compound  symmetry  functional  volume [Å³ per atom]  observed
uranium trisilicide  Pm-3m  DFT (r2SCAN)  16.3  volume = 16.44 Å³/atom (diffraction)
Ac2MgZrO6  P21/c  DFT-PBEsol  13.6  -
NaInTe2  I4/mcm  r2SCAN+rVV10  30.8  volume = 31.53 Å³/atom (diffraction)
Li6Ir3Sb  P-31m  DFT (r2SCAN)  15.9  -
Ca3SnSe4  P4/mmm  r2SCAN+rVV10  26.2  -
SrSiN2  R-3m  DFT (r2SCAN)  11.3  SrSiN2 (P21/c): volume = 13.81 Å³/atom (diffraction)
BaGa2Ge2O8  C2/c  DFT (r2SCAN)  15.8  volume = 15.65 Å³/atom (diffraction)
titanium silicocarbide MAX phase  -  DFT (r2SCAN)  12.0  volume = 11.96 Å³/atom (diffraction)